Computed values

MACE-MPA-0 (machine-learned potential) run on YNbO4 (space group P2/c), started as Pc finished: volume = 12.7 Å³/atom; vs expt.: YNbO4 (C2/c): volume 12.36 Å³/atom (diffraction)
rev-vdW-DF2 run on TaNbW2Te8 (space group P-6m2) finished: volume = 26.3 Å³/atom
DFT-PBE run on LaFeO3 (space group Pm-3m) finished: volume = 11.6 Å³/atom; vs expt.: LaFeO3 (Pnma): volume 12.11 Å³/atom (diffraction)
DFT (r2SCAN) run on Ba10InAl10Bi (space group Pmm2), +0.8% biaxial strain in the (001) plane finished: volume = 33.3 Å³/atom